In experiments on BiGdPt (F-43m), the ordered moment is 7.6 μB (half-Heusler (MgAgAs type), for Gd, 0 K, neutron powder diffraction). Calculations on half-Heusler BiGdPt with DFT-PBEsol yield a highest spin magnetic moment among all atomic sites of 6.811 μB.

With DFT-HSE06, we obtain for a two-dimensional crystal of GeSb2Te4 a calculated bandgap energy of 0.58 eV.